| compound | space group | functional | remark | result | observed |
|---|---|---|---|---|---|
| BaMnSb2 | I4/mmm | PBE | not the ground state | volume 31 Å3/atom | volume 31.22 Å³/atom (diffraction) |
| ordered Zr0.25Hf0.75O2 | Pmmm | mBJ | - | theoretical band gap 4.7 eV | - |